{"formula": "Mo3Co2NiSi3", "sg": "P3m1", "case": "-2% uniaxial strain along [1-100]", "xc": "HISS", "theoretical energy gap [eV]": 0.0}
{"formula": "WTi2IrO8", "sg": "Cmm2", "case": "-1.5% uniaxial strain along [001]", "xc": "PBEsol+DMFT", "theoretical energy gap [eV]": 0.0}
{"formula": "Ag2Se3Sn", "sg": "Cmc21", "case": "-4.5% biaxial strain in the (001) plane", "xc": "r2SCAN+rVV10", "theoretical energy gap [eV]": 0.0, "observed": "unstrained Ag2Se3Sn (phase not stated): band gap = 0.81 eV (293 K, photoelectric measurements)"}
{"formula": "Al3Ir2RuSc3", "sg": "P-62m", "case": "-3.6% uniaxial strain along [0001], other dimensions held", "xc": "BLYP", "theoretical energy gap [eV]": 0.0}
{"formula": "Ba6Ni5O15", "sg": "R32", "case": "-1% biaxial strain in the (10-10) plane", "xc": "HSE06 hybrid DFT", "theoretical energy gap [eV]": 2.4}
{"formula": "Nb2Si2Ta", "sg": "P4/mbm", "case": "+1.6% biaxial strain in the (110) plane", "xc": "DFT-LDA", "theoretical energy gap [eV]": 0.0}
{"formula": "Ag2GeS4Sr", "sg": "Pmn21", "case": "+1.5% biaxial strain in the (100) plane", "xc": "GGA-PBEsol", "theoretical energy gap [eV]": 1.2, "observed": "unstrained Ag2GeS4Sr (tetragonal Ag2BaGeS4 type, I-42m): band gap = 1.73 eV (powder, diffuse reflectance)"}
{"formula": "AlBaCuSeTe2", "sg": "Cmc21", "xc": "HSE06 hybrid DFT", "theoretical energy gap [eV]": 0.8}
{"formula": "ordered AgCl0.5I0.5", "sg": "P3m1", "case": "+1.5% uniaxial strain along [11-20]", "xc": "HSE06 hybrid DFT", "theoretical energy gap [eV]": 1.6}
{"formula": "Al2As2InSb", "sg": "Cm", "xc": "GGA-PBEsol", "theoretical energy gap [eV]": 0.7}
{"formula": "Ca6SSe4Te", "sg": "C2/m", "xc": "HSE06 hybrid DFT", "theoretical energy gap [eV]": 2.8}
{"formula": "CrO6Sr2Ta", "sg": "P4/mbm", "case": "spins ferromagnetic", "xc": "r2SCAN meta-GGA", "theoretical energy gap [eV]": 0.4}
{"formula": "Al2CuTi2", "sg": "R3m", "xc": "GGA-PBEsol", "theoretical energy gap [eV]": 0.0}
{"formula": "AgAlGeO4", "sg": "I-4", "case": "+2.4% biaxial strain in the (001) plane", "xc": "DD-PBE0", "theoretical energy gap [eV]": 3.4}
{"formula": "AlCoLiNb", "sg": "F-43m", "xc": "SG4", "theoretical energy gap [eV]": 0.5}
{"formula": "CrFe2NZn", "sg": "P4/mmm", "xc": "DFT-LDA", "theoretical energy gap [eV]": 0.0}
{"formula": "CdLiYb", "sg": "P-6m2", "xc": "r2SCAN-L", "remark": "4f levels left out", "theoretical energy gap [eV]": 0.0}
{"formula": "CrF6Hf", "sg": "I4/mmm", "case": "at 9 GPa", "xc": "CAM-B3LYP", "remark": "doubtful", "theoretical energy gap [eV]": 6.1}
{"formula": "Mg2NiO4", "sg": "Cmmm", "xc": "HSE06 hybrid DFT", "theoretical energy gap [eV]": 2.9}
{"formula": "Cu3GeP6Si2", "sg": "C2", "xc": "HSE06 hybrid DFT", "theoretical energy gap [eV]": 0.0}
{"formula": "Co5MoPt6", "sg": "Immm", "case": "at 4 GPa", "xc": "PBEsol+DMFT", "theoretical energy gap [eV]": 0.0}
{"formula": "CsNbTe4Tl2", "sg": "I-42m", "xc": "DFT-LDA", "theoretical energy gap [eV]": 1.6}
{"formula": "Br6SbSnTl", "sg": "P312", "xc": "HSE06 hybrid DFT", "theoretical energy gap [eV]": 2.8}
{"formula": "NbS8WZr2", "sg": "P3m1", "case": "at 1 GPa", "xc": "HSE06+D3(BJ)", "theoretical energy gap [eV]": 0.0}